## NaZn2GaSe4 [I-42m]
Boltzmann equation in r2SCAN results
share of the lattice thermal conductivity that is tunnelling between modes at 300 K by the Boltzmann equation in r2SCAN: 3.90 %
ratio of the best direction's lattice thermal conductivity to the worst's at 300 K by the Boltzmann equation in r2SCAN: 1.11
lattice thermal conductivity in its worst direction at 300 K by the Boltzmann equation in r2SCAN: 3.13 W/(m K)
mean width of the phonons, as a share of their frequency, at 300 K by the Boltzmann equation in r2SCAN: 1.66 %
mean lattice thermal conductivity in r2SCAN at 300 K: 3.4 W/(m K)

## CuMg2AlS4 [I-42m]
Boltzmann equation in r2SCAN results
share of the lattice thermal conductivity that is tunnelling between modes at 300 K by the Boltzmann equation in r2SCAN: 2.90 %
ratio of the best direction's lattice thermal conductivity to the worst's at 300 K by the Boltzmann equation in r2SCAN: 1.02
lattice thermal conductivity in r2SCAN at 300 K in the worst direction: 6.04 W/(m K)
mean width of the phonons, as a share of their frequency, at 300 K by the Boltzmann equation in r2SCAN: 2.33 %
mean lattice thermal conductivity at 300 K by the Boltzmann equation in r2SCAN: 6.09 W/(m K)

## breyite (calcium metasilicate) [#2]
Boltzmann equation in r2SCAN results
share of the lattice thermal conductivity that is tunnelling between modes at 300 K by the Boltzmann equation in r2SCAN: 17.04 %
ratio of the lattice thermal conductivity in r2SCAN at 300 K in the best direction to that in the worst: 1.57
lattice thermal conductivity in r2SCAN at 300 K in the worst direction: 2.31 W/(m K)
mean width of the phonons, as a share of their frequency, in r2SCAN at 300 K: 2.0 %
mean lattice thermal conductivity at 300 K by the Boltzmann equation in r2SCAN: 2.91 W/(m K)
measured: thermal conductivity = 4.03 W/(m K) (wollastonite, polycrystal, 298 K, mineral aggregate, average over orientations)

## Cd3Te2S [#156]
Boltzmann equation in r2SCAN results
share of the lattice thermal conductivity that is tunnelling between modes at 300 K by the Boltzmann equation in r2SCAN: 2.25 %
ratio of the best direction's lattice thermal conductivity to the worst's at 300 K by the Boltzmann equation in r2SCAN: 1.06
lattice thermal conductivity in its worst direction at 300 K by the Boltzmann equation in r2SCAN: 3.56 W/(m K)
mean width of the phonons, as a share of their frequency, at 300 K by the Boltzmann equation in r2SCAN: 2.93 %
mean lattice thermal conductivity at 300 K by the Boltzmann equation in r2SCAN: 3.70 W/(m K)

## zircon-type LuVO4 [I41/amd]
Boltzmann equation in r2SCAN results
share of the lattice thermal conductivity that is tunnelling between modes at 300 K by the Boltzmann equation in r2SCAN: 5.00 %
ratio of the lattice thermal conductivity in r2SCAN at 300 K in the best direction to that in the worst: 1.2
lattice thermal conductivity in r2SCAN at 300 K in the worst direction: 6.42 W/(m K)
mean width of the phonons, as a share of their frequency, in r2SCAN at 300 K: 2.3 %
mean lattice thermal conductivity at 300 K by the Boltzmann equation in r2SCAN: 6.84 W/(m K)
measured: thermal conductivity = 7.5 W/(m K) (single crystal, along a, undoped, approximate literature average)

## Ba3CeSe7 [#44]
Boltzmann equation in r2SCAN+rVV10 results
share of the lattice thermal conductivity that is tunnelling between modes at 300 K by the Boltzmann equation in r2SCAN: 9.55 %
ratio of the best direction's lattice thermal conductivity to the worst's at 300 K by the Boltzmann equation in r2SCAN: 1.46
lattice thermal conductivity in its worst direction at 300 K by the Boltzmann equation in r2SCAN: 1.13 W/(m K)
mean width of the phonons, as a share of their frequency, at 300 K by the Boltzmann equation in r2SCAN: 1.91 %
mean lattice thermal conductivity at 300 K by the Boltzmann equation in r2SCAN: 1.36 W/(m K)

## tetragonal copper(I) sulfide
Boltzmann equation in r2SCAN results
share of the lattice thermal conductivity that is tunnelling between modes at 300 K by the Boltzmann equation in r2SCAN: 20.53 %
ratio of the best direction's lattice thermal conductivity to the worst's at 300 K by the Boltzmann equation in r2SCAN: 1.32
lattice thermal conductivity in its worst direction at 300 K by the Boltzmann equation in r2SCAN: 0.90 W/(m K)
mean width of the phonons, as a share of their frequency, at 300 K by the Boltzmann equation in r2SCAN: 6.32 %
mean lattice thermal conductivity at 300 K by the Boltzmann equation in r2SCAN: 1.09 W/(m K)
measured: Cu2S (phase not stated): thermal conductivity = 0.00418 W/(cm K) (293.2 K, electrical conductivity 370 S/cm)

## ordered Mg0.5Cd0.5Se0.5S0.5 [#156]
Boltzmann equation in r2SCAN results
share of the lattice thermal conductivity that is tunnelling between modes at 300 K by the Boltzmann equation in r2SCAN: 0.68 %
ratio of the best direction's lattice thermal conductivity to the worst's at 300 K by the Boltzmann equation in r2SCAN: 1.39
lattice thermal conductivity in its worst direction at 300 K by the Boltzmann equation in r2SCAN: 7.70 W/(m K)
mean width of the phonons, as a share of their frequency, at 300 K by the Boltzmann equation in r2SCAN: 1.31 %
mean lattice thermal conductivity in r2SCAN at 300 K: 9.7 W/(m K)

## Pt2InSe3 [#164]
Boltzmann equation in r2SCAN+rVV10 results
share of the lattice thermal conductivity that is tunnelling between modes at 300 K by the Boltzmann equation in r2SCAN: 5.68 %
mean width of the phonons, as a share of their frequency, at 300 K by the Boltzmann equation in r2SCAN: 1.37 %

## ordered Mg0.5Hg0.5Te [#160]
Boltzmann equation in r2SCAN results
share of the lattice thermal conductivity that is tunnelling between modes at 300 K by the Boltzmann equation in r2SCAN: 4.00 %
ratio of the best direction's lattice thermal conductivity to the worst's at 300 K by the Boltzmann equation in r2SCAN: 1.53
lattice thermal conductivity in its worst direction at 300 K by the Boltzmann equation in r2SCAN: 1.33 W/(m K)
mean width of the phonons, as a share of their frequency, at 300 K by the Boltzmann equation in r2SCAN: 5.40 %
mean lattice thermal conductivity in r2SCAN at 300 K: 1.8 W/(m K)

## rubidium hexafluoronickelate(IV) (Rb2NiF6) [#225]
Boltzmann equation in r2SCAN results
share of the lattice thermal conductivity that is tunnelling between modes at 300 K by the Boltzmann equation in r2SCAN: 11.16 %
ratio of the best direction's lattice thermal conductivity to the worst's at 300 K by the Boltzmann equation in r2SCAN: 1.00
lattice thermal conductivity in its worst direction at 300 K by the Boltzmann equation in r2SCAN: 1.40 W/(m K)
mean width of the phonons, as a share of their frequency, in r2SCAN at 300 K: 6.1 %
mean lattice thermal conductivity in r2SCAN at 300 K: 1.4 W/(m K)

## Cu2SiSeS2 [#44]
Boltzmann equation in r2SCAN results
share of the lattice thermal conductivity that is tunnelling between modes at 300 K by the Boltzmann equation in r2SCAN: 2.02 %
ratio of the best direction's lattice thermal conductivity to the worst's at 300 K by the Boltzmann equation in r2SCAN: 1.49
lattice thermal conductivity in its worst direction at 300 K by the Boltzmann equation in r2SCAN: 4.13 W/(m K)
mean width of the phonons, as a share of their frequency, in r2SCAN at 300 K: 3.2 %
mean lattice thermal conductivity at 300 K by the Boltzmann equation in r2SCAN: 4.94 W/(m K)

## Ga5As3Se3 [#25]
Boltzmann equation in r2SCAN+rVV10 results
share of the lattice thermal conductivity that is tunnelling between modes at 300 K by the Boltzmann equation in r2SCAN: 0.96 %
ratio of the best direction's lattice thermal conductivity to the worst's at 300 K by the Boltzmann equation in r2SCAN: 2.32
lattice thermal conductivity in its worst direction at 300 K by the Boltzmann equation in r2SCAN: 6.37 W/(m K)
mean width of the phonons, as a share of their frequency, at 300 K by the Boltzmann equation in r2SCAN: 0.73 %
mean lattice thermal conductivity in r2SCAN with dispersion forces at 300 K: 10.0 W/(m K)

## ordered MgTe0.8S0.2 [#119]
Boltzmann equation in r2SCAN+rVV10 results
share of the lattice thermal conductivity that is tunnelling between modes at 300 K by the Boltzmann equation in r2SCAN: 1.29 %
ratio of the best direction's lattice thermal conductivity to the worst's at 300 K by the Boltzmann equation in r2SCAN: 1.54
lattice thermal conductivity in r2SCAN with dispersion forces at 300 K in the worst direction: 5.59 W/(m K)
mean width of the phonons, as a share of their frequency, at 300 K by the Boltzmann equation in r2SCAN: 0.91 %
mean lattice thermal conductivity at 300 K by the Boltzmann equation in r2SCAN: 7.62 W/(m K)

## Y3ScO6 [#206]
Boltzmann equation in r2SCAN results
share of the lattice thermal conductivity that is tunnelling between modes at 300 K by the Boltzmann equation in r2SCAN: 8.39 %
ratio of the best direction's lattice thermal conductivity to the worst's at 300 K by the Boltzmann equation in r2SCAN: 1.00
lattice thermal conductivity in its worst direction at 300 K by the Boltzmann equation in r2SCAN: 8.89 W/(m K)
mean width of the phonons, as a share of their frequency, in r2SCAN at 300 K: 1.7 %
mean lattice thermal conductivity at 300 K by the Boltzmann equation in r2SCAN: 8.89 W/(m K)

## tin diselenide (SnSe2) [#227]
Boltzmann equation in r2SCAN results
share of the lattice thermal conductivity that is tunnelling between modes at 300 K by the Boltzmann equation in r2SCAN: 6.03 %
ratio of the best direction's lattice thermal conductivity to the worst's at 300 K by the Boltzmann equation in r2SCAN: 1.00
lattice thermal conductivity in its worst direction at 300 K by the Boltzmann equation in r2SCAN: 3.68 W/(m K)
mean width of the phonons, as a share of their frequency, at 300 K by the Boltzmann equation in r2SCAN: 1.67 %
mean lattice thermal conductivity in r2SCAN at 300 K: 3.68 W/(m K)
measured: SnSe2 (P-3m1): thermal conductivity = 6.9 W/(m K) (single crystal, in the basal plane, 300 K, laser flash)